DFT results

hybrid DFT (HSE06) gives trigonal CdSnSe in P3m1 a cell volume per atom of 26.2 Å³ per atom.

SevenNet-l3i5 (machine-learned potential) gives tetragonal SrNiGa3 in I4mm a cell volume per atom of 19.8 Å³ per atom.

MACE-MPA-0+D3(BJ) (machine-learned potential) gives hexagonal sodium peroxide in P-6m2 a cell volume per atom of 13.2 Å³ per atom. Measurements on NaO (P-62m) find a volume of 12.40 Å³/atom (diffraction).

hybrid DFT (HSE06) gives rhombohedral HgIn4Sb4S in R3m (ε_[1-100] = -1%, uniaxial) a cell volume per atom of 33.3 Å³ per atom.

DFT-PBEsol predicts that rhombohedral KGeBi in R3m has a cell volume per atom of 33.5 Å³ per atom.

HISS+SOC gives monoclinic Ag2Te2S in C2/m a cell volume per atom of 27.6 Å³ per atom.

hybrid DFT (HSE06) predicts that VP in I41md has a cell volume per atom of 12.8 Å³ per atom. As measured, VP (P63/mmc) has a volume of 13.62 Å³/atom (diffraction).

vdW-DF gives orthorhombic Pd4Si in Cmmm a cell volume per atom of 16.5 Å³ per atom.